Calculated properties

| Formula | Symmetry | System | Theory | Remark | Result | measured |
|---|---|---|---|---|---|---|
| blythite (Mn5Si3O12) | - | - | HSE06 | in the listed cell's axes, as a mean over any domains of the calculated C2/c structure | elastic constant C11 235 GPa; elastic constant C12 106 GPa; elastic constant C13 106 GPa; elastic constant C33 235 GPa; elastic constant C44 57.8 GPa; elastic constant C66 57.8 GPa | - |
| Ag5IO6 | R-3c, #167 | - | revTPSS | - | calculated smallest direct gap 0.13 eV | band gap = 1.4 eV (optical) |
| WCl4 | C2/m, #12 | - | PBE | - | lattice constant a 13.481 angstrom; unit-cell parameter b 6.505 angstrom; length of lattice vector c 8.810 angstrom; angle β between lattice vectors a and c 130.36 degrees | a = 11.782, b = 6.475, c = 8.062 Å (single crystal, single-crystal X-ray diffraction, on the paper's own axes) |
| diopside (CaMgSi2O6) | C2/c, #15 | - | B3LYP | of the electrons alone, at long wavelengths | index of refraction 1.66; birefringence Δn 0.0338 | refractive index = 1.683 (diopside, single crystal, at 589 nm, mean of principal indices), size of the birefringence = 0.03 (diopside, single crystal, at 589 nm, natural mineral, gamma minus alpha) |
| TlInP2Se6 | P-1, #2 | structure from r2SCAN with the rVV10 vdW correction | DD-RSH-CAM with spin-orbit coupling | - | calculated energy band gap 2.41 eV | - |
| K2FeGe3Se8 | P2_1, #4 | - | B3LYP | it relaxed far from the starting structure | magnetization M 0.00 μB per atom | - |
| A15 Nb3Au | - | - | r²SCAN+D3 | - | E_f -0.13 eV atom⁻¹ | - |
| α-TiPt | - | - | PBE+D3 | - | E_f -0.95 eV atom⁻¹ | - |
| rhombohedral TiF3 | - | - | rev-vdW-DF2 | - | E_f -3.44 eV atom⁻¹ | formation enthalpy = -1435 kJ/mol, or -3.718 eV/atom (298 K) |
| chalcopyrite CuGaS2 | I-42d | - | PBE0 | - | B0 80 GPa | bulk modulus = 96 GPa (gallite, isothermal, static compression) |
| pyrite-type RuS2 | - | - | PBEsol | - | average volume per atom 14.5 Å³/atom | volume = 14.72 Å³/atom (diffraction) |
| DyFeO3 orthoferrite | - | - | BLYP | 4f levels left out | calculated smallest direct gap 0.54 eV | DyFeO3 (Pnma): band gap = 2.1 eV (nanostructure) |
| La2Ti2O7 | P2_1, #4 | - | r²SCAN+D4 | - | average volume per atom 12.6 Å³/atom | volume = 12.65 Å³/atom (diffraction) |
| Gd3Ga5O12 | Ia-3d | - | vdW-DF2 | in its own antiferromagnetic order | magnetization M 0.00 μB per atom | - |
| Sr5Nb4O15 | P-3c1 | - | B3LYP | - | E_f -3.22 eV atom⁻¹ | - |
| B33 ZrNi | Cmcm | - | revPBE+D3 | - | lattice constant a 3.222 angstrom; unit-cell parameter b 9.837 angstrom; length of lattice vector c 4.037 angstrom | a = 3.268, c = 4.101 Å (on the paper's own axes) |